Computed values

monoclinic In₂GeSiO₇ [Cm, No. 8] | SevenNet-0 (machine-learned potential) (remark: without LO-TO splitting) | highest zone-center phonon frequency: 1033 cm-1
monoclinic MoW₃Ta₂C₆ [Cm, No. 8] | PET-OMat-S (machine-learned potential) (remark: without LO-TO splitting) | highest zone-center phonon frequency: 648 cm-1
B2 rubidium iodide | LDA (remark: without LO-TO splitting) | highest zone-center phonon frequency: 73 cm-1; vs measured: RbI (Fm-3m): highest zone-centre phonon = 76 cm⁻¹ (film, far-infrared transmission)
Ti2NbN3 [P-3m1] | PET-OMat-S (machine-learned potential) (remark: without LO-TO splitting) | highest zone-center phonon frequency: 568 cm-1
MgCd2ZnSe4 [Amm2] | PBEsol (remark: without LO-TO splitting) | highest zone-center phonon frequency: 294 cm-1
monoclinic MoSnTi₂S₈ [C2/m, No. 12] | GFN1-xTB (tight binding) (remark: without LO-TO splitting) | highest zone-center phonon frequency: 354 cm-1
alpha-elemental boron, ε_[11̄00] = -1.5%, uniaxial | PBEsol (remark: without LO-TO splitting) | highest zone-center phonon frequency: 1189 cm-1
tetragonal AgPtZr₂ [P4/mmm, No. 123], with the lattice vectors of Zr₂PtCu | PET-OMat-S (machine-learned potential) (remark: without LO-TO splitting) | highest zone-center phonon frequency: 218 cm-1
orthorhombic ZnCd₂Te₃ [Imm2, No. 44] | PBEsol (remark: without LO-TO splitting) | highest zone-center phonon frequency: 178 cm-1
trigonal Rb₃As₅O₉ [P31m, No. 157] | r2SCAN (remark: without LO-TO splitting) | highest zone-center phonon frequency: 853 cm-1
trigonal InSc₂N₃ [P3̄m1, No. 164], under biaxial strain of -2% in the (101̄0) plane | PBEsol (remark: without LO-TO splitting) | highest zone-center phonon frequency: 650 cm-1
MoSi2-type CuHf₂, ε_[001] = -1.2%, uniaxial | PET-MAD-S 1.6 (machine-learned potential) (remark: without LO-TO splitting) | highest zone-center phonon frequency: 161 cm-1
orthorhombic BST 50/50 (BaSrTi₂O₆) [Amm2, No. 38], under biaxial strain of +2.4% in the (001) plane, other dimensions fixed | r2SCAN (remark: without LO-TO splitting) | highest zone-center phonon frequency: 650 cm-1
Fe3Au [Pm-3m] | PBE (remark: without LO-TO splitting) | highest zone-center phonon frequency: 269 cm-1
tetragonal titanium(IV) oxide (TiO₂) [P4₂/nmc, No. 137], pressurized to 2 GPa | PBE (remark: without LO-TO splitting) | highest zone-center phonon frequency: 649 cm-1; vs measured: TiO2 (rutile, P42/mnm) at ambient pressure: highest zone-centre phonon = 826 cm⁻¹ (single crystal, B2g mode)
α2-trititanium aluminide, under biaxial strain of -0.75% in the (0001) plane | EAM (force field) (remark: without LO-TO splitting) | highest zone-center phonon frequency: 387 cm-1
rhombohedral Mg₂SeTe [R3m, No. 160] | PBEsol (remark: without LO-TO splitting) | highest zone-center phonon frequency: 297 cm-1
rhombohedral InScN₂ [R3̄m, No. 166] | r2SCAN (remark: without LO-TO splitting) | highest zone-center phonon frequency: 600 cm-1
tetragonal barium metatitanate [P4mm, No. 99] | PBE (remark: without LO-TO splitting) | highest zone-center phonon frequency: 572 cm-1; vs measured: highest zone-centre phonon = 515 cm⁻¹ (single crystal, Raman)
purple plague (AuAl2) [Fm-3m], +1.5% uniaxial strain along [001], other dimensions held | PET-OMat-S (machine-learned potential) (remark: without LO-TO splitting) | highest zone-center phonon frequency: 225 cm-1
trigonal ZnMg₂O₃ [P3̄m1, No. 164], under biaxial strain of +2% in the (0001) plane | revPBE+U+D4 (remark: without LO-TO splitting) | highest zone-center phonon frequency: 611 cm-1
stannite ZnCu₂GeTe₄, ε_[001] = +1.5%, uniaxial | PET-OMat-S (machine-learned potential) (remark: without LO-TO splitting) | highest zone-center phonon frequency: 212 cm-1
tetragonal TlCsIBr [P4/mmm, No. 123] | LDA (remark: without LO-TO splitting) | highest zone-center phonon frequency: 112 cm-1
rhombohedral lithium gallium ditelluride (LiGaTe₂) [R3m, No. 160] | PBE (remark: without LO-TO splitting) | highest zone-center phonon frequency: 359 cm-1; vs measured: LiGaTe2 (I-42d): highest zone-centre phonon = 340 cm⁻¹ (Raman and infrared spectra)
BiCuSeO [P4/nmm] | LDA (remark: without LO-TO splitting) | highest zone-center phonon frequency: 443 cm-1
rhombohedral TaTiSi₂ [R3̄m, No. 166] | PET-MAD-S 1.6 (machine-learned potential) (remark: without LO-TO splitting) | highest zone-center phonon frequency: 401 cm-1
CuGaS2 [P3m1] | PBE (remark: without LO-TO splitting) | highest zone-center phonon frequency: 362 cm-1; vs measured: CuGaS2 (chalcopyrite, I-42d): highest zone-centre phonon = 372 cm⁻¹ (Raman spectroscopy)
Mg2GeSiO6 [R3] | r2SCAN (remark: without LO-TO splitting) | highest zone-center phonon frequency: 756 cm-1
tungsten(IV) oxide (WO₂), freestanding sheet | PET-OMAD-S (machine-learned potential) (remark: without LO-TO splitting) | highest zone-center phonon frequency: 702 cm-1
CoB [Cmcm], -1.2% uniaxial strain along [100] | PBE (remark: without LO-TO splitting) | highest zone-center phonon frequency: 673 cm-1
orthorhombic GeHfO₃ [Amm2, No. 38] | MACE-MPA-0 (machine-learned potential) (remark: without LO-TO splitting) | highest zone-center phonon frequency: 581 cm-1
HgInGaTe4 [I-4] | PET-OMAD-S (machine-learned potential) (remark: without LO-TO splitting) | highest zone-center phonon frequency: 199 cm-1